* V₂Se₃Te, free-standing 2D crystal: DFT (PBEsol) calculated band gap 0.00 eV
* monoclinic Pb₂Zn₂SSe₃ [Pm, #6]: HSE06@PBE calculated smallest direct gap 1.659 eV
* cubic SnS₂ [Fd-3m, #227]: PBE0@PBE calculated smallest direct gap 2.863 eV [experiment: SnS2 (P-3m1): smallest direct gap 2.88 eV (optical measurement)]
* trigonal Ge₂As₂Te₅ [P-3m1, #164], +1.5% axial strain along [11-20] at fixed cross-section: HSE06@PBE (remark: doubtful: the step to a band edge, which was taken from another method's bands, may not hold here) calculated band gap 0.54 eV
* tetragonal Ga₅Te₃S₂ [I4/mmm, #139], at 2 GPa: PBE+D3(BJ) volume 21.5 Å³ per atom
* NbSi5C6 [P3m1]: r2SCAN meta-GGA density of states within about 0.4 eV of the Fermi level 0.182 states/eV per atom
* orthorhombic GeTiO₄ [Pmn2₁, #31]: DFT (PBEsol) hole mass (harmonic mean over directions) 1.657 m_e
* trigonal CuCo [P3m1, #156]: DFT (PBE) energy of formation 0.06 eV per atom
* Sc4AlN5 [C2/m]: SevenNet-l3i5+D3(BJ) (machine-learned potential) shear modulus (Hill average) 138.7 GPa, Young's modulus (Hill average) 341.9 GPa, Poisson's ratio (Hill average) 0.232, longitudinal speed of sound in a polycrystal 9.615 km/s, transverse speed of sound in a polycrystal 5.679 km/s, elastic Debye temperature 850.4 K
* monoclinic MgZnO₂ [Cm, #8], +0.75% biaxial strain parallel to (001): DFT (PBEsol) longest distance from O to its first shell of neighbours 2.000 Å, strain normal to the (001) plane -0.829 %
* H4MnO2BrCl [Cm]: LDA+U calculated band gap 3.23 eV
* rhombohedral NbBGe₂ [R3m, #160]: WC calculated band gap 0.00 eV
* hexagonal LuGaO₃ [P6₃/mmc, #194], uniaxial [1-100] strain of -3.6%: MACE-MPA-0+D3(BJ) (machine-learned potential) volume 11.8 Å³ per atom
* cubic Si [Ia-3, #206]: PET-OMAD-S (machine-learned potential) volume 18.0 Å³ per atom [experiment: volume 18.26 Å³/atom (diffraction)]
* monoclinic HfZrGe₂O₈ [P2, #3]: r2SCAN meta-GGA volume 10.7 Å³ per atom
* monoclinic Si₂CGe [Pm, #6], -2.25% biaxial strain in (001), no Poisson relaxation: DFT (PBEsol) mean distance to the nearest neighbour 2.002 Å, shortest distance from C to its first shell of neighbours 1.872 Å, longest distance from C to its first shell of neighbours 1.962 Å
* monoclinic GeSi₃ [C2, #5], -3% biaxial strain parallel to (001): GFN1-xTB (tight binding) energy relative to the unstrained cell 17.48 meV/atom, mean in-plane stress, positive in tension -3.974 GPa
* hexagonal ScInO₃ [P6₃/mmc, #194], at 6 GPa: DFT (PBEsol) change in volume -3.340 %
* TaVO5 [P4/nmm]: DFT (PBE) energy of formation -2.64 eV per atom
* rhombohedral ScInN₂ [R-3m, #166]: DFT (PBE) lowest optical phonon at the zone centre (negative if imaginary) 129.2 cm⁻¹
* tetragonal TaSbSe₅ [I4mm, #107]: MACE-MPA-0 (machine-learned potential) (remark: without LO-TO splitting) top optical phonon 253 cm⁻¹
* monoclinic Cd₂Hg₂STe₃ [Pm, #6], +2.4% biaxial strain parallel to (100): DFT (PBEsol) volume 32.4 Å³ per atom
* CuAuBrI [Pmm2], at 3 GPa: DFT (PBEsol) volume 25.6 Å³ per atom
* K3RbSeTe4 [Imm2], -0.5% biaxial strain in the (001) plane: DFT (PBE) (remark: doubtful) longest distance from Rb to its first shell of neighbours 3.752 Å